Computed values

With r2SCAN, we obtain for FeCo3Pt3 in Cm (on the lattice of FeCo3Ni3) a total magnetic moment per atom of 1.24 μ_B/atom.

Calculations on GaHgTe2 in I4/mcm, no. 140 with TPSS yield a calculated E_gap of 0.00 eV.

With r2SCAN, we obtain for O2Pu2Te in P-3m1, no. 164 a largest local spin magnetic moment μ_spin of 4.988 μ_B.

Calculations on CO3Pb in Pmmn, no. 59 with mTASK yield a calculated E_gap of 5.04 eV. In the lab, CO3Pb (Pnma) shows a band gap of 4.4 eV.

Calculations on CuNiPt2 in P-1, no. 2 with PET-OMat-S (machine-learned potential) yield a minimum optical phonon frequency ω_min at the Γ point (imaginary modes negative) of 73.99 cm⁻¹.

Calculations on Au2Nb in P6/mmm, no. 191 (+3% equibiaxial strain in (0001), other strain components zero) with r2SCAN (remark: doubtful) yield a Fermi velocity averaged over the Fermi surface of 5.602 10⁵ m/s.

Calculations on Cu2Te4TiZn in Aem2, no. 39 with MACE-MPA-0 (machine-learned potential) yield a ΔE_f of -0.29 eV atom⁻¹.

With r2SCAN, we obtain for rhombohedral AlLaO3 in R-3c, no. 167 a crystal density of 6.530 g cm⁻³, an average nearest-neighbor distance ⟨d_NN⟩ of 2.025 Å, a cell parameter a of 5.364 Å, a lattice parameter c of 13.10 Å and a ⟨d_NN⟩ (Al site, 6-fold coordination) of 1.901 Å. In the lab, it shows a density of 6.532 g/cm³ (perovskite, from unit-cell volume) and a = 3.793 Å (perovskite, pseudocubic lattice parameter).

With PBEsol, we obtain for Cu4MoNi3 in P-4m2, no. 115 (at the lattice parameters of CoNi3Cu4) an average nearest-neighbor distance ⟨d_NN⟩ of 2.445 Å and a ⟨d_NN⟩ (Mo site, 12-fold coordination) of 2.511 Å.

Calculations on Al2Mg2Se5 in P-3m1, no. 164 with GLLB-SC yield a harmonic average of the effective mass of holes over crystal directions of 0.746 mₑ.

With PBEsol, we obtain for Cl6IrKMg in P312, no. 149 a volume per atom of 26.3 Å³ per atom.

With PBEsol, we obtain for beta-Br3CsPb (uniaxial [001] strain of -2%) a harmonic average of the effective mass of holes over crystal directions of 0.178 mₑ, a total energy per atom referenced to zero strain of 2.409 meV per atom and a uniaxial stress σ (positive in tension) of -0.993 GPa. In experiments on unstrained Br3CsPb (Pnma), the hole mass is 0.24 m_e (single crystal, angle-resolved photoelectron spectroscopy).